With PBE, we obtain for ScAsGa4Al2N8 (I-4m2) a mean atomic volume of 12.3 Å³ per atom.
With PET-OMat-S (machine-learned potential), we obtain for Fe3Ni5 (Pmm2) a mean atomic volume of 11.1 Å³ per atom.
With PET-OMat-S (machine-learned potential), we obtain for NiIn2SnO6 (P-6m2) (+1.2% biaxial strain in the (0001) plane) a mean atomic volume of 13.2 Å³ per atom.
Calculations on AlGaSe2Te (R3m) with PBE+D3(BJ) yield a mean atomic volume of 22.8 Å³ per atom.
With PBEsol, we obtain for AgAuS (Cmcm) a mean atomic volume of 19.9 Å³ per atom.
With MACE-MPA-0 (machine-learned potential), we obtain for LiNbO3-type TiFeO3 (+1% biaxial strain in the (0001) plane) a mean atomic volume of 11.1 Å³ per atom. When unstrained TiFeO3 (R-3) is measured, the volume is 10.53 Å³/atom (diffraction).
Calculations on anatase-type zirconium dioxide (-1.5% biaxial strain in the (001) plane) with PET-OMat-S (machine-learned potential) yield a mean atomic volume of 14.4 Å³ per atom. In the lab, unstrained ZrO2 (P21/c) shows a volume of 11.73 Å³/atom (298 K, diffraction).
With PET-OMAD-S (machine-learned potential), we obtain for GeSi2N4 (Pm) (-3% uniaxial strain along [010]) a mean atomic volume of 10.9 Å³ per atom.
With MACE-MPA-0 (machine-learned potential), we obtain for VNbO4 (I-4m2) (+1% biaxial strain in the (100) plane) a mean atomic volume of 13.0 Å³ per atom.
With EAM (force field), we obtain for Co2NiCu2 (P3m1) (+0.75% uniaxial strain along [0001]) a mean atomic volume of 11.5 Å³ per atom.
With SevenNet-l3i5+D3(BJ) (machine-learned potential), we obtain for ordered Y3Ta0.5Nb0.5O7 (C2/m) (+1.5% biaxial strain in the (010) plane) a mean atomic volume of 13.6 Å³ per atom.
With LDA, we obtain for Co2AlPb2 (P-3m1) (+1% biaxial strain in the (0001) plane) a mean atomic volume of 18.2 Å³ per atom.
Calculations on ordered Ba0.5Sr0.5HfO3 (P4/mmm) (+0.8% biaxial strain in the (110) plane) with PBEsol yield a mean atomic volume of 14.1 Å³ per atom.
Calculations on SnSi11 (C222) (+0.8% biaxial strain in the (001) plane) with GFN1-xTB (tight binding) yield a mean atomic volume of 17.4 Å³ per atom.
Calculations on NaScBi2Sb2 (Pm) with PBEsol yield a mean atomic volume of 26.7 Å³ per atom.
Calculations on SiC (silicon carbide) (P63/mmc) with PET-OMAD-S (machine-learned potential) yield a mean atomic volume of 10.9 Å³ per atom. Experimentally, SiC (R3m) has a volume of 10.33 Å³/atom (diffraction).